Calculated properties

Na$_2$NbSe$_3$ (space group P-31m, no. 162), bands: r2scan, kelvin: 600 by r2SCAN+DMFT on the frontier bands at 600 K, paramagnetic -> paramagnet's gap by DMFT on the frontier bands 0.0 eV, paramagnet's lasting local moment along one axis by DMFT on the frontier bands 0.7 μB
CuCo$_3$O$_4$ (space group C2/m, no. 12) by r2SCAN+U -> formation energy -1.11 eV per atom
Ti$_2$CrSn$_4$ (space group Ama2, no. 40) by r²SCAN -> formation energy -0.10 eV per atom
YAuRu$_2$O$_6$ (space group Cm, no. 8) by r²SCAN -> density 7.59 g/cm³, energy above competing phases 167 meV/atom, cohesive energy 5.29 eV/atom, states at Fermi level 0.38 per eV per atom
nitrogen(IV) oxide (NO$_2$) (space group R-3, no. 148), (01-12) surface by r2SCAN+rVV10 (remark: perhaps lowered by a distortion) -> surface energy 0.06 J/m²
Co$_3$Ru (space group P-6m2, no. 187) by r²SCAN -> density 9.97 g/cm³, energy above competing phases 150 meV/atom, cohesive energy 4.97 eV/atom, states at Fermi level 0.63 per eV per atom
BaHf5Sn3 (space group Cmcm) by r²SCAN -> density 9.39 g/cm³, energy above competing phases 240 meV/atom, cohesive energy 5.06 eV/atom, states at Fermi level 0.69 per eV per atom
TiAlScSrO6 (space group R3, no. 146) by r²SCAN -> magnetic moment 0.00 μB per atom
Cu4Ti3O8 (space group P2/m) by the RPA on a reaction (on r2SCAN's orbitals, with some energies from r2SCAN) (remark: from its rivals) -> mean voltage with Li down to 0.05 V by the RPA 1.11 V
MgCdZnO$_3$ (space group P2$_1$/m, no. 11) by r²SCAN -> magnetic moment 0.00 μB per atom
Nb$_2$Fe (space group I4/mmm, no. 139), double counting: fixed, bands: r2scan, kelvin: 600 by r2SCAN+DMFT at 600 K with a fixed double counting -> magnetic ions' share of the states at the poorer edge of the gap by DMFT, taken as 0 if there is no gap or a wide band sets it 0.00 %
D019 Co$_3$Pt, u: 6.6, j: 0.84, double counting: fixed, bands: pbesol, kelvin: 573 by PBEsol+DMFT at 573 K with U = 6.6 eV, J = 0.84 eV and a fixed double counting -> magnetic ions' share of the states at the poorer edge of the gap by DMFT, taken as 0 if there is no gap or a wide band sets it 0.00 %
BaMn$_2$N$_2$ (space group Pnma, no. 62) by r²SCAN -> bulk modulus 92 GPa
Zr$_{2}$GaMn$_{2}$YN$_{6}$(010) surface (space group Cm, No. 8) by r²SCAN -> ionization energy 4.20 eV
arsenic(III) selenide (As$_2$Se$_3$) (space group R-3m, no. 166) by r2SCAN+rVV10 -> density 5.56 g/cm³, energy above competing phases 36 meV/atom, cohesive energy 2.95 eV/atom; vs measured: As2Se3 (monoclinic, P21/c): density = 4.85 g/cm³ (single crystal, 293 K); As2Se3 (phase not stated): cohesive energy = 2.93 eV per atom (heats of formation)
Rh$_3$Sn (space group Pm-3m, no. 221) by r²SCAN -> density 11.75 g/cm³, energy above competing phases 44 meV/atom, cohesive energy 5.14 eV/atom, states at Fermi level 0.89 per eV per atom
Li6MgNiCr6O14 (space group R-3) by a learned potential, on a structure that the potential relaxed and DFT didn't -> volume by a learned potential, on a structure that it relaxed and DFT didn't 8.68 Å³ per atom, formation energy by a learned potential, on a structure that it relaxed and DFT didn't -2.357 eV per atom, energy above rivals by a learned potential, on a structure that it relaxed and DFT didn't 11 meV per atom
ZrNb3Fe8 (space group I-42d) by r²SCAN -> density 8.08 g/cm³, energy above competing phases 19 meV/atom, cohesive energy 5.25 eV/atom, states at Fermi level 0.79 per eV per atom
NbSbSe$_4$ (space group P3, no. 143) by r2SCAN+rVV10 -> formation energy -0.60 eV per atom
SrNb (space group P2$_1$/c, no. 14) by r²SCAN -> volume 35.9 Å³ per atom
LiMgVO$_4$ (space group Cmcm, no. 63) by r²SCAN -> bulk modulus 104 GPa
Cu$_6$B$_{12}$O$_{25}$ (space group P1, no. 1) by r2SCAN+U -> volume 8.8 Å³ per atom
BaNi$_2$C$_2$ (space group Cmmm, no. 65) by r²SCAN -> formation energy -0.02 eV per atom
Mn2MoGe (space group I4/mmm) by r²SCAN -> magnetic moment 0.00 μB per atom
Fe3Ga3Ge4 (space group Im-3m) by r²SCAN -> volume 15.2 Å³ per atom
TeO3 (space group P41212) by DD-r2SCANH with spin-orbit coupling -> computed band gap 3.25 eV; vs measured: TeO3 (VF3-type rhombohedral (phase I, beta-TeO3), R-3c): band gap = 3.25 eV (powder)
Ca$_3$RuInP$_4$ (space group P4/nmm, no. 129) by r²SCAN (remark: the magnetic order is undecided) -> largest atomic moment 0.13 μB, magnetisation 0.02 T, size of the spin polarisation at Fermi level 4 %
Mn2SiO5 (space group P-1) by r2SCAN+U -> computed band gap 1.26 eV
Mg$_2$ScTi$_3$S$_8$ (space group R-3m, no. 166) by r²SCAN -> bulk modulus 79 GPa
CoScVS4 (space group I-42d) by r2SCAN+rVV10 -> volume 18.6 Å³ per atom
Rh$_2$InSb (space group Pmn2$_1$, no. 31) by r²SCAN -> shear modulus 42 GPa, Young's modulus 113 GPa
CrN (space group F-43m) by r²SCAN -> density 5.18 g/cm³, energy above competing phases 194 meV/atom, cohesive energy 4.81 eV/atom, states at Fermi level 0.31 per eV per atom; vs measured: CrN (fcc, Fm-3m): density = 6.12 g/cm³; CrN (rock-salt, Fm-3m): cohesive energy = 5.15 eV per atom